DFT results

When Cu₂CdSiS₂Se₂ in Fmm2, #42 is calculated with mBEEF, the hole mass (harmonic mean over directions) is 0.541 m_e.

When Rh₃AsP in I2₁2₁2₁, #24 (+0.8% biaxial strain in the (100) plane) is calculated with PET-OMat-S (machine-learned potential) (remark: without LO-TO splitting), the highest zone-center phonon is 373 cm-1.

When ScSnIO₆ in P312, #149 (+1.2% biaxial strain in the (0001) plane) is calculated with HISS, the theoretical smallest direct gap is 2.643 eV.

We ran HISS on Ag₃InCu₂Sn₂ in Amm2, #38 (on the lattice of Ag3AuCu2Sn2) (remark: doubtful: differences from other cells or methods may come from unequal k-meshes, smearings or other settings) and found that its density of states within about 0.2 eV of the Fermi level is 0.222 states/eV per atom.

When NaHgSbSe₄ in I-4, #82 is calculated with GW (G0W0 from HSE06), the theoretical smallest direct gap is 2.667 eV.

When AuHg₂InTe₄ in I-42m, #121 is calculated with r2SCAN, the bulk modulus is 44 GPa.

We ran LDA on NaBrF2 in P63/mmc (remark: without LO-TO splitting) and found that its highest zone-center phonon is 544 cm-1.

We ran optB88-vdW on H₃SBr in R3m, #160 (-1.5% uniaxial strain along [1-100]) (remark: without LO-TO splitting) and found that its highest zone-center phonon is 2178 cm-1.

We ran r2SCAN on MgScPtZn in F-43m, #216 and found that its theoretical band gap is 0.0 eV.

We ran r2SCAN on AgCuIn in I4mm, #107 and found that its lowest optical phonon at the zone centre (negative if imaginary) is 104.6 cm⁻¹.

We ran MS0 on HfTe₂ in P6₃mc, #186 and found that its density of states within about 0.2 eV of the Fermi level is 0.251 states/eV per atom.

When KScTe₂ in R-3m, #166 is calculated with PBEsol (remark: doubtful), the static dielectric constant is 16.

When unstrained SnSe (Fm-3m) is measured, the volume is 27.27 Å³/atom (diffraction). We ran Hartree-Fock+SOC on rock-salt SnSe in Fm-3m (-3% uniaxial strain along [111]) and found that its volume is 31 Å³/atom.

When SnGeTe₃ in P-31m, #162 is calculated with PET-MAD-S 1.6 (machine-learned potential) (remark: doubtful: it includes the strain energy of another functional's geometry), the formation energy is -0.2 eV/atom.

We ran MACE-MPA-0 (machine-learned potential) on Mg2Hg2S2SeTe in Cm and found that its transverse speed of sound in a polycrystal is 1.669 km/s and its elastic Debye temperature is 182.2 K.

When Ba₂AuO₂Br in R-3m, #166 is calculated with r2SCAN+D3(BJ)-ATM, the formation energy is -2.3 eV/atom.

We ran HSE12s on Y₃Pt₂Ga in P4/mmm, #123 and found that its theoretical band gap is 0.0 eV.

We ran PBEsol on ZrSi₂C₃ in Imm2, #44 and found that its bulk modulus is 187 GPa.

When MgLaAgP₂ in P3m1, #156 is calculated with PBE0, the theoretical smallest direct gap is 2.731 eV.

We ran r2SCAN on Mg₂In in I4/mmm, #139 and found that its lattice constant a is 3.198 Å, its lattice constant c is 13.37 Å, its density is 3.970 g/cm³ and its mean distance to the nearest neighbour is 3.162 Å.

When SnSi₃ in P2/m, #10 is calculated with r2SCAN, the mean distance from the Sn site to its 4 nearest neighbours is 2.579 Å.

When RbYS2 in P63/mmc (+2.25% biaxial strain in the (10-10) plane, other dimensions held) is calculated with HSE06+BSE, the binding energy of the lowest direct exciton is 0.623 eV, the energy of the lowest bright exciton is 3.434 eV and the refractive index at 589 nm with excitons is 2.367.

We ran r2SCAN on SrAgSCl in P4/nmm, #129 (-2.4% uniaxial strain along [001]) and found that its static dielectric constant is 27.

When La₂TaNbSe₈ in C2, #5 is calculated with HSE06, the electron effective mass is 0.41 m_e.